Calculated properties

According to GGA-PBE, monoclinic TiPdPtNiSi4 (space group Pm, #6) (1 + 1 superlattice) has a formation energy of -0.49 eV/atom.

According to GFN1-xTB (tight binding), trigonal ordered WS0.5Se1.5 (space group P3m1, #156) has an orientationally averaged effective hole mass (harmonic average) of 0.758 m₀.

According to GGA-PBE, tetragonal Mg2RbAgF6 (space group P4/mmm, #123) (1 + 1 superlattice) has an average electron effective mass of 0.63 m₀.

At the PET-MAD-S 1.6 (machine-learned potential) level, C15 HfZn2 (space group Fd-3m) shows a volume of 15.9 Å3/atom. Experimentally, it has a volume of 16.34 Å³/atom (diffraction).

According to DFT-LDA, paraelectric hexagonal YMnO3 (space group P63/mmc, #194) has a formation energy of -2.87 eV/atom.

According to GGA-PBEsol, hexagonal ZrN (space group P63/mmc, #194) has a mass density of 7.113 g/cm^3, an average nearest-neighbor distance of 2.311 Å, a lattice constant a of 3.168 Å, a c lattice constant of 5.652 Å and an avg. distance from Zr to its 6 NNs of 2.311 Å. Experimentally, ZrN (Fm-3m) has a density of 7.32 g/cm³ (theoretical density).

According to DFT-LDA, hexagonal ordered Fe2SbTe0.5Se0.5 (space group P-6m2, #187) (1 + 1 superlattice) has a theoretical E_gap of 0.00 eV.

According to rev-vdW-DF2, monoclinic ordered BeI0.25Br1.5Cl0.25 (space group Pm, #6) (1 + 1 superlattice) (remark: doubtful) has an orientationally averaged effective hole mass (harmonic average) of 3.282 m₀.

According to SCAN, trigonal ordered In0.75Ga0.25Se0.5S0.5 (space group P3m1, #156) has an orientationally averaged effective hole mass (harmonic average) of 0.299 m₀.

According to GGA-PBE, TiAl3-type TaGa3 has a volume of 16.1 Å3/atom. In the lab, it shows a volume of 16.05 Å³/atom (diffraction).

At the r²SCAN level, CuAu-ordered GaAs0.5P0.5 (1 + 1 superlattice) shows a theoretical E_gap of 1.55 eV. When GaAs0.5P0.5 (alloy, F-43m) is measured, the band gap is 2.0 eV (300 K).

At the PBE+D3(BJ) level, a two-dimensional (2D) nanosheet of NbS2 (two layers, turned 180°, S over a hollow) shows a work function φ of 6.09 eV.

According to HSE06@PBE, a two-dimensional (2D) nanosheet of CdCl2 (two layers, turned 180°, Cl over Cl) has a theoretical E_gap of 5.15 eV.

According to rSCAN, monoclinic ordered W0.5Mo0.5PSb (space group Cm, #8) has a DOS within ~0.4 eV of E_F of 0.416 states/eV per atom.

At the r²SCAN+D3(BJ) level, a two-dimensional (2D) nanosheet of IrO2 (two layers, turned 180°, O over O) shows a DOS within ~0.2 eV of E_F of 0.806 states/eV per atom and a binding energy per unit area between the two layers of 0.249 J/m².

According to MACE-MPA-0 (machine-learned potential), Nb2AsP (space group Pmn21) (2 + 2 superlattice) has a bulk modulus B of 194 GPa.